Calculated properties

formula & space group & case & method & remark & result & observed \\
\hline
half-Heusler LiAlSi & - & - & revTPSS & - & volume 17.2 Å³/atom & volume 17.38 Å³/atom (diffraction) \\
CuAu-ordered Ga$_{0.5}$Al$_{0.5}$N & - & - & PBE0 & - & calculated band gap 4.89 eV & - \\
cubic magnesium ruthenium cobalt silicide MgRuCoSi & F$\bar{4}$3m & - & r2SCAN meta-GGA & - & formation energy -0.30 eV/atom & - \\
tetragonal gallium aluminum antimonide Ga$_3$Al$_4$Sb$_7$ & I$\bar{4}$m2 & - & LC-ωPBE & - & calculated smallest direct gap 5.475 eV & - \\
rhombohedral strontium nickel silicide SrNiSi$_2$ & R$\bar{3}$m & - & r2SCAN meta-GGA & - & resistivity times mean free path, ρλ (in the basal plane) 15.12 10⁻¹⁶ Ω m²; resistivity times mean free path, ρλ (along c) 28.09 10⁻¹⁶ Ω m² & - \\
monoclinic Hf$_2$SnS$_4$TeSe & Cm & +1.12% shear strain between [100] and [010] & HSE06+D3(BJ) & doubtful & calculated band gap 0.46 eV & - \\
Mg5CdZn2O8 & P4/mmm & at 10 GPa & G0W0+BSE & - & refractive index at 589 nm with excitons 1.911 & - \\
rock-salt gallium(II) telluride & - & +1.5% biaxial strain in the (001) plane & r2SCAN meta-GGA & - & lowest optical phonon at the zone centre (negative if imaginary) 43.72 cm⁻¹ & - \\
monoclinic intermetallic CdAu$_2$Al & Cm & - & DFT-LDA & doubtful: it includes the strain energy of another functional's geometry & formation energy -0.22 eV/atom & - \\
La2YCu3O6 & C2/m & - & DFT (PBEsol) & - & volume 16.8 Å³/atom & - \\
Pd2InTi & P4/mmm & - & r2SCAN-L & - & volume 17.0 Å³/atom & - \\
Ag2CdI4 & P-42m & - & HSE06 hybrid DFT & - & volume 39.6 Å³/atom & - \\
trigonal intermetallic Ti$_2$MoRu$_9$ & P$\bar{3}$m1 & - & PET-MAD-S 1.6 (machine-learned potential) & - & shear modulus (Hill average) 71.19 GPa; Young's modulus (Hill average) 194.0 GPa; elastic constant C11 379.1 GPa; elastic constant C12 182.8 GPa; elastic constant C13 146.2 GPa; elastic constant C33 411.2 GPa & - \\
orthorhombic ordered YNaSTe$_{0.5}$Se$_{0.5}$ & Amm2 & - & r2SCAN+D3(BJ) & - & calculated band gap 1.55 eV & - \\
rhombohedral Sr$_2$AgO$_2$I & R$\bar{3}$m & - & DFT (PBEsol) & - & elastic Debye temperature 220.0 K & - \\
orthorhombic ordered Ga$_{0.75}$Al$_{0.25}$P$_{0.25}$As$_{0.75}$ & Amm2 & -0.75% biaxial strain in the (001) plane & PBEsol+D3(BJ) & without LO-TO splitting & highest zone-center phonon 390 cm-1 & - \\
CaHfO3 & R-3 & - & DFT (PBEsol) & without LO-TO splitting & highest zone-center phonon 655 cm-1 & - \\
orthorhombic yttrium gold germanide Y$_2$AuGe & Amm2 & - & r2SCAN meta-GGA & without LO-TO splitting & highest zone-center phonon 179 cm-1 & - \\
cubic manganese aluminum & Pm$\bar{3}$m & +2% biaxial strain in the (111) plane & TPSS & - & density of states within about 0.2 eV of the Fermi level 0.652 states/eV per atom; mean Fermi velocity 4.545 10⁵ m/s; spin polarisation near the Fermi level -46.07 %; largest spin moment on one atom 3.196 μB & unstrained MnAl (τ, P4/mmm): ordered moment 1.94 μB (for Mn) \\
tetragonal BeMgSi$_2$As$_4$ & I$\bar{4}$2m & on the lattice of BeMgGe2As4 & DFT (PBEsol) & - & lowest optical phonon at the zone centre (negative if imaginary) 89.70 cm⁻¹ & - \\
tetragonal intermetallic LaAuGa$_3$ & I4mm & on the lattice of LaNiGa3 & r2SCAN meta-GGA & - & resistivity at 300 K 16.3 μΩ cm & - \\
Mg2Zn3S4Se & I-4m2 & - & HSE06 hybrid DFT & - & formation energy -1.17 eV/atom & - \\
rhombohedral InGa$_3$P$_3$Bi & R3m & - & TM & - & density of states within about 0.2 eV of the Fermi level 0.340 states/eV per atom & - \\
rhombohedral BeZn$_3$STe$_3$ & R3m & - & r2SCAN+D3(BJ)-ATM & - & volume 24.3 Å³/atom & - \\
monoclinic ordered Ta$_{0.5}$Nb$_{0.5}$W & Pm & - & DFT (PBEsol) & - & bulk modulus 256 GPa & - \\
YInSc2Al2N6 & Cm & +4.5% shear strain between [001] and [010] & DFT (PBEsol) & - & calculated band gap 0.94 eV & - \\
orthorhombic ordered LaP$_{0.8}$As$_{0.2}$ & Immm & - & r2SCAN meta-GGA & - & lattice constant a 4.311 Å; lattice constant b 6.099 Å; lattice constant c 21.56 Å; density 5.235 g/cm³; mean distance to the nearest neighbour 3.036 Å; mean distance from La to its 6 nearest neighbours 3.049 Å & - \\
orthorhombic calcium palladium oxide Ca$_2$PdO$_4$ & Cmmm & - & r2SCAN meta-GGA & - & formation energy -2.14 eV/atom & - \\
Sr2AuCu & Amm2 & - & OFR2 & doubtful: it includes the strain energy of another functional's geometry & formation energy -0.41 eV/atom & - \\
monoclinic rubidium strontium cadmium sulfide Rb$_2$SrCd$_2$S$_4$ & C2/m & +1% biaxial strain in the (001) plane & DD-RSH-CAM & - & calculated band gap 3.57 eV & - \\
orthorhombic ordered Sn$_{0.4}$Ge$_{0.6}$ & Imma & - & DFT (PBEsol) & - & density of states within about 0.2 eV of the Fermi level 0.098 states/eV per atom; shear modulus (Hill average) 30.10 GPa; Young's modulus (Hill average) 76.14 GPa; Poisson's ratio (Hill average) 0.265; Vickers hardness (empirical estimate) 4.545 GPa; longitudinal speed of sound in a polycrystal 4.135 km/s & - \\
Ge2O & P-3m1 & - & SevenNet-l3i5 (machine-learned potential) & doubtful: it relaxed to a cell whose proportions differ from the given one's by over 8%; without LO-TO splitting & highest zone-center phonon 313 cm-1 & - \\